First-principles data

orthorhombic silver sulphate, (100)-plane biaxial strain: -1% by mBJ -> average electron effective mass 0.56 m_e
SeTe₂Zn₃ in Cmc2₁, (001)-plane biaxial strain: +4.5% by PBE -> longest Te bond length in the first coordination shell 2.752 angstrom, strain along the (001) plane normal -2.199 %
YNbO4 in P21, at 6 GPa by SevenNet-0 (machine-learned potential) -> atomic volume 12.0 Å³ per atom; vs expt.: YNbO4 (C2/c) at ambient pressure: volume = 12.36 Å³/atom (diffraction)
BrGaS in Pmmn by rev-vdW-DF2 -> formation energy per atom -0.80 eV per atom
Er5NiPb3 in P63/mcm by PBE -> atomic volume 26.4 Å³ per atom
molybdenum sulfide selenide in P3̄m1, +1.6% biaxial strain parallel to (0001), zero out-of-plane strain by LDA (remark: doubtful: the gap is so narrow that the bands may be inverted) -> directionally averaged hole effective mass (harmonic mean) 0.828 m_e
ordered Sn₀.₂₅Ge₀.₇₅Se, sheet, strained -0.8% along both in-plane axes by PBE+SOC -> theoretical electronic band gap 0.91 eV
AlGaN₃Y in Imm2, (001)-plane biaxial strain: +1.6% by PET-OMat-S (machine-learned potential) -> atomic volume 11.4 Å³ per atom
GaGeS₅SbSn in P3m1 by revPBE -> theoretical direct gap Eg,dir 0.558 eV
fcc elemental silver by MACE-MPA-0 (machine-learned potential) -> GH 26.23 GPa, Hill Young's modulus EH 71.14 GPa, elastic stiffness constant C11 100.3 GPa, elastic stiffness constant C12 73.51 GPa, elastic stiffness constant C44 40.98 GPa; vs expt.: shear modulus = 30.3 GPa (293 K, isotropic aggregate), Young's modulus = 76 GPa (fcc, annealed), C11 = 122 GPa (cubic, single crystal, 298 K, adiabatic), C12 = 91.5 GPa (single crystal, 293 K, ultrasonic), C44 = 44 GPa (fcc, single crystal)
titanium aluminide in P6̄m2, (112̄0)-plane biaxial strain: +1.6% by PET-OMat-S (machine-learned potential) -> lowest zone-centre optic mode frequency (negative when imaginary) 152.5 1/cm
S₂Se₂TaW, sheet, uniaxial strain εyy = +0.8%, y in-plane and ⊥ shortest lattice vector by PBEsol -> D(E) averaged from about 0.2 eV below to about 0.2 eV above EF 0.474 states/eV per atom, strain energy per atom 0.524 meV per atom, in-plane uniaxial stress (+ tensile, − compressive) 0.888 N/m
ordered In₀.₅Ga₀.₅S, sheet, strained -2% along both in-plane axes by PBEsol (remark: doubtful) -> directionally averaged hole effective mass (harmonic mean) 0.367 m_e
YGaO3 in P3m1 by RPBE (remark: doubtful: it relaxed to a cell whose proportions differ from the given one's by over 8%) -> atomic volume 15.1 Å³ per atom
cubic Ba2BiTaO6 in Fm-3m, +2% uniaxial strain along [111] by AM05 -> theoretical direct gap Eg,dir 2.515 eV; vs expt.: Ba2BiTaO6 (R-3): band gap = 3.2 eV (film, 40 nm, optical absorption)
O₆Pb₃Se in Cmcm by HSE06@PBE -> theoretical direct gap Eg,dir 3.237 eV